At the DFT (PBEsol) level, zinc-blende Sn0.5Ge0.5 shows an atomic volume of 28.5 Å³/atom.

According to DFT (r2SCAN), silver(III) oxide (Fdd2) has an atomic volume of 12.5 Å³/atom. Experimentally, it has a volume of 12.36 Å³/atom (diffraction).

At the MACE-MPA-0 (machine-learned potential) level, SiSn (P63mc) (-1% biaxial strain in the (0001) plane) shows an atomic volume of 27.0 Å³/atom.

According to DFT-LDA, AlB2-type titanium diboride (-2.25% axial strain in the [11-20] direction) has an atomic volume of 8.0 Å³/atom. In the lab, unstrained TiB2 (P6/mmm) shows a volume of 8.55 Å³/atom (diffraction).

According to r2SCAN+rVV10, ordered W0.25Mo0.75Te2 (Imm2) has an atomic volume of 25.7 Å³/atom.

At the PET-OMat-S (machine-learned potential) level, L12 Mn3Ge shows an atomic volume of 12.2 Å³/atom.

At the DFT-LDA level, MnZnO2 (P-4m2) shows an atomic volume of 12.0 Å³/atom.

According to PET-OMat-S (machine-learned potential), Pt5In (P-62m) has an atomic volume of 16.4 Å³/atom.

According to DFT (PBEsol), Ti3RhMnCo (I4/mmm) has an atomic volume of 13.2 Å³/atom.

According to DFT-LDA, TaRh2Ni (P4/mmm) has an atomic volume of 13.3 Å³/atom.

At the MACE-MPA-0 (machine-learned potential) level, Li2ZnSnS2Se2 (C2) shows an atomic volume of 23.3 Å³/atom.

According to SG4, Mg9InGa2 (P4/mmm) has an atomic volume of 20.7 Å³/atom.

According to DFT (r2SCAN), LiYSeTe (R3m) has an atomic volume of 25.9 Å³/atom.

At the r2SCAN+D3(BJ) level, ordered Hf0.25Zr0.75I2 (R3m) shows an atomic volume of 30.7 Å³/atom.

According to DFT (PBEsol), LaZrCu2Ga2 (P-6m2) has an atomic volume of 18.8 Å³/atom.

According to PET-OMat-S+D3(BJ) (machine-learned potential), MgZn2O3 (P3m1) (+1.5% biaxial strain in the (0001) plane) has an atomic volume of 12.3 Å³/atom.

At the DFT-LDA level, ordered In0.75Ga0.25S (Cmcm) (remark: doubtful: it relaxed to a cell whose proportions differ from the given one's by over 8%) shows an atomic volume of 23.0 Å³/atom.

At the DFT (r2SCAN) level, WRu3Al2 (P4/mmm) (-2% biaxial strain parallel to (100)) shows an atomic volume of 13.6 Å³/atom.

According to DFT-LDA, B2CTe (I-42d) has an atomic volume of 11.0 Å³/atom.

According to PET-OMAD-S (machine-learned potential), In4PN2Sb (P-4m2) has an atomic volume of 21.8 Å³/atom.

According to DFT (PBEsol), Zn3S2Te (I-4m2) (+1.2% biaxial strain parallel to (001)) has an atomic volume of 22.1 Å³/atom.

According to PET-MAD-S 1.6+D3(BJ) (machine-learned potential), GaAl2P3 (I-4m2) (+2% biaxial strain in the (001) plane) has an atomic volume of 20.5 Å³/atom.

According to SevenNet-0 (machine-learned potential), CaLaPdCu (Amm2) has an atomic volume of 24.6 Å³/atom.

According to DFT (PBEsol), titanite-type CaGe2O5 (C2/c) (-3% axial strain in the [010] direction) has an atomic volume of 11.3 Å³/atom. In the lab, unstrained CaGe2O5 (P1) shows a volume of 11.28 Å³/atom (diffraction).

At the DFT (PBEsol) level, gold(III) oxide (Fdd2) (remark: doubtful: two programs disagree under PBEsol) shows an atomic volume of 13.1 Å³/atom. When it is measured, the volume is 12.95 Å³/atom (diffraction).

According to DFT (r2SCAN), scandium(III) sulfide (Pbcn) has an atomic volume of 20.5 Å³/atom.

According to DFT (r2SCAN), ordered Mg0.8Zn0.2O (I4/mmm) (-1.2% biaxial strain parallel to (001)) has an atomic volume of 9.2 Å³/atom.

According to DFT (r2SCAN), BeZn3O4 (I-42m) (P = 5 GPa) has an atomic volume of 10.0 Å³/atom.

According to DFT (PBEsol), Ba2MnZn2As2O2 (I4/mmm) has an atomic volume of 18.4 Å³/atom.

According to DFT (r2SCAN), Ru2PtPd (P4/mmm) has an atomic volume of 14.3 Å³/atom.

According to r2SCAN+SOC, NbVC (I-42d) has an atomic volume of 12.7 Å³/atom.

According to MACE-MPA-0 (machine-learned potential), Cu2CdSiS2TeSe (P1) has an atomic volume of 22.7 Å³/atom.